Computed values

[DFT (r2SCAN)] TiMoSi (space group P31m): lattice parameter a = 6.904 Å, unit-cell parameter c = 3.270 Å
[DFT-PBEsol] filled skutterudite ThFe₄P₁₂: lattice parameter a = 7.723 Å; vs measured: a = 7.8 Å (diffraction)
[DFT (r2SCAN)] MgTi₅Ni₆ (space group C2/m), Hf_Ti (site 2 of 3), 1 in every 10 substituted: lattice parameter a = 7.408 Å, unit-cell parameter b = 12.79 Å, unit-cell parameter c = 4.251 Å, average bond length at the dopant site (8 nearest neighbors) = 2.653 Å, volumetric strain based on volume per atom = 1.728 %
[DFT-PBEsol] Ru₄Ir₅Co₃ (space group P3m1): lattice parameter a = 2.677 Å, unit-cell parameter c = 25.16 Å
[DFT (r2SCAN)] Hf₂NiCu₃Al₂ (space group P3m1), Zr_Hf (14-fold site), 1 in every 8 substituted: lattice parameter a = 4.156 Å, unit-cell parameter c = 7.915 Å, average bond length at the dopant site (14 nearest neighbors) = 2.891 Å, volumetric strain based on volume per atom = 0.262 %
[DFT (r2SCAN)] In₃GaSe₃S, ultrathin sheet: lattice parameter a = 3.927 Å, unit-cell parameter b = 6.804 Å, distance between the outermost atomic planes = 5.215 Å
[DFT-PBEsol] VMo₁₁, slab cut parallel to the (001) plane, roughly 13 Å in thickness, corresponding to a {110} face of the cubic parent: lattice parameter a = 4.408 Å, unit-cell parameter b = 6.226 Å, average nearest-neighbor distance = 2.631 Å, distance between the outermost atomic planes = 10.85 Å
[DFT-PBEsol] BaLa2ZnS5 (space group I4/mcm), Ce substituting for La, 1 in 8: lattice parameter a = 7.863 Å, unit-cell parameter c = 13.51 Å, average bond length at the dopant site (8 nearest neighbors) = 2.946 Å, volumetric strain based on volume per atom = -0.409 %
[DFT (r2SCAN)] Pt2Ni12Si7 (space group P-6), Co substituting for Ni (site 4 of 4), 4.17% Co: lattice parameter a = 9.898 Å, unit-cell parameter c = 2.787 Å, average bond length at the dopant site (13 nearest neighbors) = 2.552 Å, volumetric strain based on volume per atom = 0.055 %
[DFT (r2SCAN)] Ba2MgAl3Ge4 (space group C222), Cd substituting for Al (5-fold site), 1 in 9: lattice parameter a = 6.745 Å, unit-cell parameter b = 6.730 Å, unit-cell parameter c = 10.39 Å, average bond length at the dopant site (5 nearest neighbors) = 2.775 Å, volumetric strain based on volume per atom = 0.971 %
[hybrid DFT (HSE06)] Ca2CdO3 (space group P-3m1): lattice parameter a = 3.393 Å, unit-cell parameter c = 8.183 Å, density = 4.896 g/cm³, average nearest-neighbor distance = 2.380 Å, shortest interatomic distance d_min = 2.373 Å
[DFT (r2SCAN)] Nb₁₄VPt (space group P4/mmm), Ti_Nb (site 1 of 5), 1 in every 28 substituted: lattice parameter a = 6.525 Å, unit-cell parameter c = 6.536 Å, average bond length at the dopant site (8 nearest neighbors) = 2.825 Å, volumetric strain based on volume per atom = -0.299 %
[DFT (r2SCAN)] A15 Nb₃Ge (space group Pm3̄n), Li_Nb, 1 in every 24 substituted: lattice parameter a = 5.139 Å, average bond length at the dopant site (14 nearest neighbors) = 3.011 Å, volumetric strain based on volume per atom = -0.475 %
[DFT (r2SCAN)] KSrRhH6 (space group F-43m), Ir substituting for Rh, 1 in 8: lattice parameter a = 7.733 Å, average bond length at the dopant site (6 nearest neighbors) = 1.675 Å, volumetric strain based on volume per atom = 0.048 %
[DFT (r2SCAN)] AgCuZnSiTe₄ (space group I4̄): lattice parameter a = 6.075 Å, unit-cell parameter c = 12.23 Å
[r²SCAN+D3(BJ)] ZrSn₂S₂Se₄ (space group P3m1), Bi_Sn (next to 3 S and 3 Se), 1 in every 8 substituted: lattice parameter a = 3.784 Å, unit-cell parameter c = 18.36 Å, average bond length at the dopant site (6 nearest neighbors) = 2.771 Å, volumetric strain based on volume per atom = 1.042 %